First-principles data

- scandium indium aluminum nitride (Sc3InAl2N6) (Cm): PET-OMAD-S (machine-learned potential) volume 13.0 Å3/atom
- Nb-Mo-Pt compound NbMoPt6 (P-6m2), uniaxial strain ∥ [0001]: +1%: r2SCAN meta-GGA volume 15.6 Å3/atom
- Ti4C3N (R-3m): GFN1-xTB (tight binding) volume 9.7 Å3/atom
- Al3B3N5Sb (Amm2): DFT (PBE) volume 13.9 Å3/atom
- Ta-W-Ag compound TaW3Ag (Cm), under an applied pressure of 5 GPa: DFT (PBEsol) volume 15.9 Å3/atom
- Sn2Pb3CGe4 (Imm2): DFT (PBEsol) volume 27.4 Å3/atom
- wurtzite InAs (P63mc), -2% biaxial strain in the (0001) plane: GFN1-xTB (tight binding) volume 27.5 Å3/atom [measured: unstrained InAs (F-43m): volume = 27.79 Å³/atom (diffraction)]
- trigonal tellurium (P3_221), ε_biax = +1.6% in the (0001) plane: r2SCAN+D3(BJ) volume 34.9 Å3/atom [measured: unstrained Te (P3121): volume = 33.99 Å³/atom (diffraction)]
- ZrNi6Ge3Si3 (P-6m2): DFT (PBEsol) volume 12.6 Å3/atom
- Hf2TiN2O (I4/mmm): PET-OMat-S (machine-learned potential) volume 11.1 Å3/atom
- GeSc2Se2Te2 (Imm2), -1.2% uniaxial strain along [001]: DFT (PBE) volume 26.5 Å3/atom
- magnesium zinc arsenide (MgZn5As4) (P-42m): DFT (PBE) volume 21.5 Å3/atom
- strontium zirconium lead oxide (Sr2ZrPbO6) (P4/mmm): MACE-MPA-0 (machine-learned potential) volume 15.2 Å3/atom
- Hf2CN (R-3m): MS2 volume 11.8 Å3/atom
- Ba2SrZr2SnO9 (P3m1): PET-OMat-S+D3(BJ) (machine-learned potential) volume 14.5 Å3/atom
- gamma-TaNO: PET-MAD-S 1.6 (machine-learned potential) volume 13.4 Å3/atom [measured: volume = 13.51 Å³/atom (diffraction)]
- magnesium beryllium zinc telluride (Mg2BeZnTe4) (R3m): DFT-LDA volume 28.6 Å3/atom
- Ag-Pd-Sn compound Ag2PdSn (Pm), uniaxial strain ∥ [001]: -3%: DFT (PBEsol) volume 17.1 Å3/atom
- lithium tantalum niobium oxide (Li2TaNbO6) (C2), uniaxial strain ∥ [010]: +1%: DFT (PBE) volume 12.6 Å3/atom
- cobalt silver silicide (CoAgSi2) (Pmn2_1), under an applied pressure of 1.5 GPa: DFT (PBEsol) volume 13.6 Å3/atom
- scandium gallium nitride (Sc2GaN3) (P-3m1), ε_biax = -1.5% in the (0001) plane: DFT (PBE) volume 10.7 Å3/atom
- cubic Rb2KFeF6: PET-OMat-S (machine-learned potential) volume 18.4 Å3/atom [measured: volume = 17.44 Å³/atom (293 K, diffraction)]
- rock-salt GeSe (Fm-3m): revPBE volume 23.1 Å3/atom [measured: GeSe (Pnma): volume = 22.91 Å³/atom (diffraction)]
- gallium aluminum nitride (Ga3AlN4) (P3m1): DFT (PBEsol) volume 11.1 Å3/atom